{"formula": "Bi2Sb2S3Te3", "sg": "Cm", "case": "sheet, 1 layer", "xc": "PBE+D3(BJ)", "⟨dNN⟩ [Å]": 2.796, "out-of-plane distance between the outermost atoms [Å]": 7.396, "unit-cell edge length a [Å]": 4.111, "unit-cell parameter b [Å]": 7.122}
{"formula": "alpha-Ga2O3", "sg": "R-3c", "case": "(0001) surface, 9.0 Å film", "xc": "HSE06@PBE", "valence band maximum below the vacuum level [eV]": 8.24}
{"formula": "rutile SnO2", "sg": "P42/mnm", "case": "(001) surface, 4.8 Å slab", "xc": "HSE06@PBE", "computed E_gap [eV]": 2.01, "experiment": "bulk SnO2 (P42/mnm): optical gap 3.63 eV (powder, diffuse reflectance)"}
{"formula": "As1 Ga1", "sg": "I-4m2", "case": "neutral As_{i} center, -3% biaxial (001) strain, 32-atom supercell, As-rich conditions", "xc": "r2SCAN", "remark": "doubtful: it includes the strain energy of another functional's geometry", "E_form [eV]": 4.36}
{"formula": "Al1 Cu1", "sg": "P-6m2", "case": "(11-20) surface, 4.1 Å slab", "xc": "LDA", "remark": "doubtful: it includes the strain energy of another functional's geometry", "E_surf [J m⁻²]": 1.47}
{"formula": "wurtzite ZnS", "sg": "P63mc", "xc": "PBE", "V/N [Å³ per atom]": 20.1, "experiment": "volume 19.81 Å³/atom (diffraction)"}
{"formula": "tetradymite-type Bi2Se2Te", "case": "2D sheet, 3-layer slab", "xc": "PBE+D3(BJ)", "⟨dNN⟩ [Å]": 2.944, "out-of-plane distance between the outermost atoms [Å]": 26.62, "average layer spacing d_avg [Å]": 9.668}
{"formula": "CdIn2O4", "sg": "I41/amd", "case": "Zr substituting for In, 1 in 8", "xc": "MS2", "remark": "doubtful: it includes the strain energy of another functional's geometry", "energy of substitution [eV]": -4.32}